DFT results

formula  space group  system  theory  volume [Å3/atom]  lab value
monoclinic Y2ScRh3Ni6  C2/m  -  PBEsol  14.0  -
monoclinic K2AcScSe4  P2/m  -  r²SCAN+SOC  30.5  -
orthorhombic Y2Ni2Cu  Immm  -  HSEsol  17.4  -
TaMoS3Se  P3m1  -  rVV10  20.0  -
In6Bi3Pt  Cm  -  r2SCAN  28.8  -
trigonal CuAl3  P-3m1  -  PBEsol  14.7  -
orthorhombic Cu2MnZrS4  Fmm2  -  r2SCAN  20.3  -
orthorhombic LaLuSe3  Pnma  -  r2SCAN  27.5  -
cubic BaSrZnMoO6  F-43m  -  PET-MAD-S 1.6 (machine-learned potential)  12.9  -
rhombohedral Ta4Mo3  R-3m  -  PBEsol  16.5  -
rhombohedral MgSnBr6  R-3  -  r²SCAN+D3(BJ)  28.1  -
monoclinic Ag2ZnSiSe4  Pc  -  PBEsol  23.5  -
Zr2AgAl  Pmmm  -  LDA  18.3  -
BaHfBi2  R-3m  +2% biaxial strain in the (0001) plane  PBEsol  33.4  -
orthorhombic perovskite LaInO3  -  -  PBEsol  13.9  volume 13.97 Å³/atom (295 K, diffraction)
Sc2AlSi2  Immm  -  HSE06  17.4  -
monoclinic Ag2Al2Se3Te  C2  -  PET-OMAD-S (machine-learned potential)  25.5  -
LaTi3  P-6m2  -  HSE06  20.8  -
Ti3Cu4  I4/mmm  -2% biaxial strain in the (001) plane  HSE06  13.6  unstrained Ti3Cu4 (I4/mmm): volume 13.86 Å³/atom (diffraction)
orthorhombic GaAl3N3P  Amm2  -  PET-OMat-S (machine-learned potential)  13.0  -
monoclinic ordered Sn0.25Ge0.75Se  Pm  -  LDA  22.7  -
monoclinic Ge2BiSbS5  Cm  -  PBEsol  23.2  -
tetragonal Ba3STe2  I4/mmm  -  LDA  37.5  -
In3GaSe2S2  R3m  -  r²SCAN+D3(BJ)  26.7  -
tetragonal CaCuAgSi2  I-4m2  -  N12  16.8  -
rhombohedral TlInO2  R-3m  -  r²SCAN+rVV10  15.3  -
orthorhombic CdSn3O4  Pmm2  -  r²SCAN+rVV10  16.7  -
orthorhombic BaPbO3  -  -  HSEsol  15.1  volume 15.44 Å³/atom (diffraction)
orthorhombic LaRuRh  Imma  -  HSE06  18.7  -
2H-WTe2  P63/mmc  -  r²SCAN+rVV10  25.7  -
tetragonal CaPdNiP2  I-4m2  uniaxial strain ∥ [001]: +3.6%  HSE06  15.6  -
cubic K2CdZnF6  Fm-3m  -  PET-MAD-S 1.6 (machine-learned potential)  14.9  -